DFT results

r2SCAN+rVV10 run on Nb2Al (space group P42/mnm) finished: cell volume per atom = 17.0 Å³/atom
G0W0 with spin-orbit coupling run on trigonal InSiS3 (space group P-31m) finished: calculated E_gap = 2.43 eV
a hydrogen-like model (on r2SCAN's band mass) run on BeCdGe2As4 (space group I-4), interstitial Li (remark: a hydrogen-like estimate) finished: depth of the donor charge transition level from the CBM = 0.01 eV, ionization energy of the deepest defect level, measured from the nearer band edge = 0.01 eV
the study of a defect in HSE06 (with r2SCAN's lattice and size correction) run on Ca4O(PO4)2 (space group P21), Cr on P's site finished: HSE06 donor ionization energy = 4.54 eV, defect acceptor ionization energy EA − EV calculated with HSE06 = 2.74 eV, deepest defect level from the nearest band edge (HSE06) = 2.74 eV
r2SCAN+rVV10 run on monoclinic Ca3N2 (calcium nitride) (space group C2/m) finished: shear modulus G = 36 GPa, tensile modulus = 94 GPa
DFT (r2SCAN) run on Pa2Mo (space group I4/mmm) finished: density = 14.58 g/cc, E_compound − E_competing phases = -5 meV per atom, E_coh per atom = 6.06 eV/atom, N(EF) = 1.29 per eV per atom
DFT (r2SCAN) run on Zn2SnO4 (space group P4322) finished: density = 6.42 g/cc, E_compound − E_competing phases = 8 meV per atom, E_coh per atom = 4.24 eV/atom; vs experiment: Zn2SnO4 (spinel, Fd-3m): density 6.393 g/cm³ (X-ray density)
DFT (r2SCAN) run on orthorhombic CrNi2B4 (space group Immm) finished: formation energy = -0.29 eV/atom
DFT (r2SCAN) run on monoclinic SrSiP2 (space group C2/c) finished: r2SCAN-calculated ε_inf = 7.93
HSE06 with spin-orbit coupling where it matters, averaged at 300 K, over all directions run on trechmannite (AgAsS2) finished: average effective mass of holes with the HSE06 hybrid functional = 1.85 m₀
hybrid DFT (HSE06) run on monoclinic Rb2W2O7 (rubidium ditungstate) (space group P2_1/c) finished: net magnetic moment μ = 0.00 μB per atom
DFT (r2SCAN) run on orthorhombic Ta13Cr3 (space group Amm2) finished: largest atomic magnetic moment = 2.58 Bohr magnetons, μ_0M_s = 0.00 T, absolute DOS spin polarization at EF = 0.00 %
hybrid DFT (HSE06) run on monoclinic Fe8PdGa7Te8O48 (space group C2) finished: formation energy = -1.34 eV/atom
the RPA on formation and cohesion (on r2SCAN's orbitals) run on Ni2Be (space group I4/mmm) finished: compound formation energy from RPA total energies = -0.27 eV/atom, RPA atomization energy per atom = 4.17 eV/atom
DFT (LDA) run on rhombohedral CaHf(BO3)2 (space group R-3), (01-12) face finished: specific surface energy = 0.85 J/m^2
DFT (r2SCAN) run on orthorhombic Th3Rh7Be2 (space group Cmmm) finished: net magnetic moment μ = 0.00 μB per atom
r2SCAN+rVV10 run on orthorhombic SrGa2B2O7 (space group Cmcm) finished: cell volume per atom = 11.5 Å³/atom; vs experiment: volume 11.67 Å³/atom (diffraction)
hybrid DFT (HSE06) run on triclinic Li4Ni3Sn5O16 (space group P1) finished: formation energy = -1.66 eV/atom
DFT (r2SCAN) run on Zr5Sn3Se (space group P63/mcm), (0001) surface finished: work function = 3.49 eV
DFT (r2SCAN) run on NaTl-type LiGa finished: shear modulus G = 41 GPa, tensile modulus = 98 GPa
DFT (r2SCAN) run on triclinic MnAl3 (space group P-1) finished: formation energy = -0.12 eV/atom; vs experiment: MnAl3 (phase not stated): formation enthalpy -15.3 kcal/mol (298 K)
DFT (r2SCAN) run on cubic LaPt3 (space group Pm-3m) finished: density = 16.07 g/cc, E_compound − E_competing phases = 141 meV per atom, E_coh per atom = 6.13 eV/atom, N(EF) = 0.58 per eV per atom
DFT (r2SCAN) run on CoNiAl2 (space group P4/mmm) finished: density = 6.16 g/cc, E_compound − E_competing phases = 6 meV per atom, E_coh per atom = 4.74 eV/atom, N(EF) = 0.33 per eV per atom
r2SCAN+rVV10 run on triclinic Ag13Zn2 (space group P-1) finished: density = 10.06 g/cc, E_compound − E_competing phases = 53 meV per atom, E_coh per atom = 2.93 eV/atom, N(EF) = 0.28 per eV per atom